Calculated properties

CoZnCr4O8 (F-43m) by r²SCAN => largest spin moment on one atom 2.912 μB
Ga5PSb4 (R3m) by PET-OMAD-S (machine-learned potential) => lowest optical phonon at the zone centre (negative if imaginary) 32.00 cm⁻¹
HfZr2TiO8 (C222), C222 order with 50% unlike pairs by r²SCAN => density 5.501 g/cm³, mean distance to the nearest neighbour 2.009 Å, lattice constant a 5.577 Å, lattice constant b 10.40 Å, lattice constant c 11.17 Å
K2TaNbO6 (P4mm), +1.6% biaxial strain in the (001) plane by PET-MAD-S 1.6+D3(BJ) (machine-learned potential) => volume 13.0 Å³/atom
Ga2AlBAs4 (P3m1), -1.5% [1-100] uniaxial strain by PET-OMAD-S (machine-learned potential) => volume 20.3 Å³/atom
neodymium cuprate (Nd2CuO4) (I4/mmm), -0.75% [001] uniaxial strain by LDA => density of states within about 0.2 eV of the Fermi level 2.669 states/eV per atom, spin polarisation near the Fermi level 97.26 %, largest spin moment on one atom 2.700 μB, energy relative to the unstrained cell 0.564 meV/atom, uniaxial stress, positive in tension -1.670 GPa [observed: Nd2CuO4 (I4/mmm): ordered moment 1.3 μB (for Nd, roughly, at 0.4 K, by neutron scattering, on a single crystal)]
bromellite (beryllium oxide), -1.5% [0001] uniaxial strain by PBEsol => lattice constant a 2.703 Å, lattice constant c 4.312 Å, density 3.045 g/cm³, mean distance to the nearest neighbour 1.638 Å, shortest distance from Be to its first shell of neighbours 1.638 Å, longest distance from Be to its first shell of neighbours 1.644 Å [observed: unstrained BeO (hexagonal, P63mc): a = 2.7, c = 4.384 Å; unstrained BeO (α, P63mc): density 3.01 g/cm³]
CaCdAsBr (P-6m2) by MACE-MPA-0 (machine-learned potential) => formation energy -0.97 eV/atom
B2 NiAl (Pm-3m), -2% biaxial strain in the (110) plane by EAM (force field) => energy relative to the unstrained cell 9.996 meV/atom, mean in-plane stress, positive in tension -7.423 GPa
spinel magnesium chromite, -0.8% [111] uniaxial strain by rigid-ion Morse (force field) (remark: not the ground state) => volume 10.5 Å³/atom [observed: unstrained MgCr2O4 (Fd-3m): volume 10.32 Å³/atom (293 K, diffraction)]
PbSnAs2 (R3m) by PBE+D3(BJ) => formation energy 0.09 eV/atom
GeBi2Te4 (R-3m), at 4 GPa by rVV10 => theoretical band gap 0.40 eV [observed: GeBi2Te4 (trigonal, R-3m) at ambient pressure: band gap 0.19 eV]
MgGe2O5 (P-1) by r²SCAN (remark: doubtful) => hole mass (harmonic mean over directions) 2.918 m_e
YScAl2N4 (P2/m) by SevenNet-0 (machine-learned potential) => shear modulus (Hill average) 84.96 GPa, Young's modulus (Hill average) 226.6 GPa
Al4B4N7P (Pm) by rVV10 => volume 11.5 Å³/atom
MnMoN2 (P-6m2) by PBE (remark: not the ground state) => density 7.760 g/cm³, mean distance to the nearest neighbour 2.124 Å, lattice constant a 2.847 Å, lattice constant c 5.452 Å, mean distance from the Mn site to its 6 nearest neighbours 2.159 Å
PbSnO2 (P4/nmm), -1.6% biaxial strain in the (001) plane by PBE+D3(BJ) => volume 18.7 Å³/atom
Mg6Ni16As7 (Fm-3m) by PBE => volume 13.2 Å³/atom
PdCd3 (Pm-3m) by LDA => volume 17.3 Å³/atom
MgZn2O3 (P3m1) by PBE0 => theoretical band gap 3.53 eV [observed: MgZn2O3 (alloy, P63mc): band gap 3.99 eV (film, optical transmission)]
IrCo2NiAl4 (Pmm2) by SevenNet-l3i5 (machine-learned potential) (remark: without LO-TO splitting) => highest zone-center phonon 356 cm-1
VSiC2 (P3m1) by PBE => volume 11.0 Å³/atom
cubic NaWO3 by SevenNet-l3i5 (machine-learned potential) => volume 12.5 Å³/atom [observed: volume 11.50 Å³/atom (diffraction)]
RbK2Mn2F7 (I4/mmm) by PBE+U => volume 16.8 Å³/atom
ZrSi7C8 (P3m1) by PBEsol => hole mass (harmonic mean over directions) 0.295 m_e
SnSiO4 (C2) by MACE-MPA-0 (machine-learned potential) => lowest optical phonon at the zone centre (negative if imaginary) -29.23 cm⁻¹
SiCO4 (Cmmm) by MACE-MPA-0+D3(BJ) (machine-learned potential) (remark: without LO-TO splitting) => highest zone-center phonon 1038 cm-1
In2AlSb3 (I-4m2) by PBE+D3 => shear modulus (Hill average) 23.14 GPa, Young's modulus (Hill average) 59.27 GPa, elastic constant C11 81.28 GPa, elastic constant C12 20.02 GPa, elastic constant C13 34.40 GPa, elastic constant C33 64.99 GPa
BaSrTi2O6 (Cm), +5.4% shear strain between [100] and [010] by LDA => theoretical band gap 2.09 eV [observed: BaSrTi2O6 (alloy, Pm-3m): band gap 3.46 eV (film, optical absorption edge)]
HfZrGe2O8 (I-4) by SevenNet-0+D3(BJ) (machine-learned potential) => volume 10.5 Å³/atom
BaSrHf2O6 (P4/mmm), +3% biaxial strain in the (110) plane by HSE06@PBE => theoretical band gap 5.06 eV
In3GaPAs3 (Pmm2) by MACE-MPA-0 (machine-learned potential) => lowest optical phonon at the zone centre (negative if imaginary) 51.63 cm⁻¹